Computed values

compound, space group, system, method, remark, result, observed
Li₂O, "Pnma, #62", uniaxial strain ∥ [100]: +1.6%, HSE06, -, computed band gap Eg 7.51 eV, unstrained Li2O (Fm-3m): band gap = 8.0 eV
Ba₃Nb₂O₉Sr, "P-3m1, #164", uniaxial strain ∥ [11-20]: +3%, r2SCAN, -, cell volume per atom 15.8 Å³ per atom, unstrained Ba3Nb2O9Sr (P63/mmc): volume = 16.33 Å³/atom (diffraction)
AuRbSSe, "Pmc2₁, #26", -, PBEsol, -, bulk modulus B 24 GPa, -
CuInNi, "Amm2, #38", -, r2SCAN, -, enthalpy of formation -0.04 eV/atom, -
Br₂CoF₂K₂, "C2/m, #12", -, MACE-MPA-0 (machine-learned potential), without LO-TO splitting, highest Γ-point phonon frequency 440 cm⁻¹, -
graphite (C), "P6₃/mmc, #194", uniaxial strain ∥ [1-100]: +1%, HISS, -, computed band gap Eg 0.00 eV, "unstrained C (graphite, P63/mmc): band gap = 0.0 eV (0 K)"
Lu₂O₇Ti₂, "C2/m, #12", -, PBEsol, -, cell volume per atom 14.0 Å³ per atom, -
Au₂Cl₃Na, "I4/mmm, #139", -, HSEsol, -, cell volume per atom 24.4 Å³ per atom, -
PtTe₄Ti, "P-3m1, #164", -, r2SCAN+SOC, -, average DOS within approximately ±0.2 eV of the Fermi level 0.424 states/eV per atom, -
Nb3Mo2, I4/mmm, -, PET-OMAD-S (machine-learned potential), without LO-TO splitting, highest Γ-point phonon frequency 234 cm⁻¹, -
Br₃CsK₂, "Immm, #71", P = 6 GPa, LDA (VWN), -, computed band gap Eg 4.35 eV, -
Pd3Ag, I4/mmm, -, r2SCAN+D3(BJ), -, ρλ along the c-axis 10.02 10⁻¹⁶ Ω m², -